Calculated properties

rev-vdW-DF2 predicts that copper hafnium zirconium selenide (Cu₄HfZrSe₆) in Pm has an energy of mixing from Cu2HfSe3 and Cu2ZrSe3 in the P21/m structure of 0.075 meV/atom. r2SCAN gives Nb substituting for W (site 1 of 3) in W3Rh5 in Amm2 (1 in 12) a lattice constant a of 4.395 Å, a lattice constant b of 5.480 Å, a lattice constant c of 9.567 Å, a mean distance from the doped site to its 12 nearest neighbours of 2.749 Å and a change in volume per atom of 0.383 %. HSE06 gives magnesium arsenide (MgAs₄) in P2₁/c an onset of strong absorption (10 per μm) of 2.258 eV, a reflectance at 589 nm of 34.19 %, a refractive index at 589 nm of 3.776, an extinction coefficient at 589 nm of 0.374, a refractive index at 193 nm of 1.776 and an extinction coefficient at 193 nm of 2.648. optB86b-vdW predicts that the (001) surface of SiGe in P4₁22 (9.7 Å layer with hydrogen surface passivation) has an ionization energy of 5.00 eV. r2SCAN predicts that the Ni(Zn) defect (5-fold site) in Ca₃Cu₃Zn₈ intermetallic in C2/m (sublattice concentration 1/16) has a lattice constant a of 13.19 Å, a lattice constant b of 9.067 Å, a lattice constant c of 4.261 Å, a mean distance from the doped site to its 5 nearest neighbours of 2.525 Å and a change in volume per atom of -1.321 %. HSE06 predicts that calcium platinum aluminum silicide (Ca₂Pt₄Al₃Si) in P-4m2 has a density of states within about 0.4 eV of the Fermi level of 0.374 states/eV per atom. N12 gives the Cr(Al) defect in magnesium aluminate in I4₁/amd (sublattice concentration 1/8) a net spin moment of the cell of 3 μB and a largest spin moment on one atom of 2.755 μB. Measurements on ZrO2 (P21/c) find a volume of 11.72 Å³/atom (diffraction). rigid-ion Morse (force field) gives rutile-type ZrO2 in P42/mnm a volume of 12.8 Å³/atom. r2SCAN gives PbSnIn₂Ta₈C₄ in Imm2 a mean distance from Pb to its 12 nearest neighbours of 3.114 Å. r2SCAN predicts that the (10-10) surface of Mg₃Y₃Rh₂Zn intermetallic in P-62m (19.2 Å slab) has a surface energy of 1.21 J/m2. HISS gives NbCrCo intermetallic in Amm2 a density of states within about 0.4 eV of the Fermi level of 0.674 states/eV per atom. PBEsol+DMFT predicts that ScRhAu₂ intermetallic in I4/mmm has a largest lasting moment of a d shell in the paramagnet of 0.055 μB and a largest instantaneous moment of a d shell of 1.133 μB.